Computed values

Formula; Symmetry; Case; experiment; Theory; Remark; Result
orthorhombic ordered In0.5Ga0.5P0.5Sb0.5; #25; +2.4% biaxial strain in the (100) plane; -; MS2; doubtful: so small a gap may close between the k-points; calculated band-gap energy 0.0 eV
tetragonal ordered Cd1.5Mg0.5SnO3; #99; -; -; rVV10; -; average volume per atom 17 Å³ per atom
Cs2Au2I3Cl3; Fmm2; +2.4% uniaxial strain along [001]; -; PBE; -; calculated minimum direct band gap 0.608 eV
Hg3Zn5S8; Pm; -; -; Stillinger-Weber (force field); without LO-TO splitting; highest Γ-point phonon frequency 460 cm⁻¹
PbMnO3; P63/mmc; -; -; PBE; -; lowest optical phonon frequency at Γ (imaginary shown as negative) -98.13 cm⁻¹
6H-Ba3Cr2MoO9; -; -; -; PBE+U; -; highest spin magnetic moment among all atomic sites 2.860 Bohr magnetons
monoclinic HfZr6CN6; #8; -; -; LDA; -; near-Fermi-level density of states (DOS, window half-width ≈ 0.4 eV) 0.300 states/eV per atom
monoclinic lanthanum orthotantalate; #13; -; LaTaO4 (Cmc21): volume 13.61 Å³/atom (diffraction); r2SCAN; -; average volume per atom 14 Å³ per atom
cubic MnPtNi6; #225; -1.2% biaxial strain in the (111) plane; -; SevenNet-0 (machine-learned potential); -; average volume per atom 11 Å³ per atom
CuAu-ordered Ga0.5Al0.5As; #115; +3% uniaxial strain along [100], other dimensions held; -; PBE+D3(BJ); -; directional harmonic mean hole mass ⟨1/mh*⟩⁻¹ 0.158 mₑ
ZB gallium monoarsenide; -; -; band gap 1.42 eV (300 K, bulk); PBE0@PBE; -; calculated minimum direct band gap 1.424 eV
tetragonal ordered SrHf0.5Ti0.5O3; #123; -; -; SevenNet-l3i5 (machine-learned potential); -; E_f -3.2 eV atom⁻¹